First-principles data

According to PBEsol, AgCu5Sn2 [Pm] (+2% biaxial strain in the (100) plane) has an average volume per atom of 15 Å³/atom.

At the rev-vdW-DF2 level, SnCd3Se3Te [Pmmm] shows an average volume per atom of 25 Å³/atom.

At the PET-OMat-S (machine-learned potential) level, GeSi$_2$O$_6$ [C2, monoclinic] (ε$_{biax}$ = -2.25% in the (100) plane) shows an average volume per atom of 13 Å³/atom.

At the PBE level, cubic lanthanum iron oxide [Pm$\bar{3}$m, cubic] shows an average volume per atom of 12 Å³/atom. Experiment gives LaFeO3 (Pnma) a volume of 12.11 Å³/atom (diffraction).

At the PBE level, Er2V2Ti2Si5 [Ibam] shows an average volume per atom of 17 Å³/atom.

According to PBE+D3(BJ), wurtzite zinc monoselenide [P6$_3$mc, hexagonal] (ε$_{biax}$ = -0.75% in the (0001) plane) has an average volume per atom of 22 Å³/atom. Experiment gives unstrained ZnSe (P63mc) a volume of 22.39 Å³/atom (diffraction).

At the PBEsol level, AlLuO$_3$ (aluminum lutetium oxide) [P3m1, trigonal] shows an average volume per atom of 12 Å³/atom.

According to PBEsol, InAlSb2 [P-4m2] (-2.25% biaxial strain in the (001) plane) has an average volume per atom of 31 Å³/atom.

According to PBEsol, La$_2$Ni$_2$I (lanthanum nickel iodide) [P$\bar{6}$m2, hexagonal] has an average volume per atom of 25 Å³/atom.

According to GFN1-xTB (tight binding), ordered Zr$_{0.25}$Ti$_{0.75}$O$_2$ [P2/m, monoclinic] (ε$_{biax}$ = +3% in the (100) plane) has an average volume per atom of 10 Å³/atom.

At the PET-OMat-S (machine-learned potential) level, Ru$_3$Ir$_5$ intermetallic [Amm2, orthorhombic] (ε$_{biax}$ = -1.2% in the (001) plane) shows an average volume per atom of 14 Å³/atom.

According to PBE, ordered Cd$_{0.5}$Hg$_{0.5}$Te [P3m1, trigonal] has an average volume per atom of 37 Å³/atom.

At the WC level, Pt$_4$Bi$_7$Sb (platinum bismuth antimonide) [R3, rhombohedral] shows an average volume per atom of 26 Å³/atom.

At the PBE level, ZrTi3Si4 [Pm] shows an average volume per atom of 16 Å³/atom.

According to PBEsol, W3Mo5N8 [P-6m2] (-0.75% biaxial strain in the (0001) plane) has an average volume per atom of 10 Å³/atom.

At the PBEsol level, AlCu intermetallic [R$\bar{3}$m, rhombohedral] shows an average volume per atom of 13 Å³/atom. Experimentally, AlCu (C2/m) has a volume of 14.03 Å³/atom (diffraction).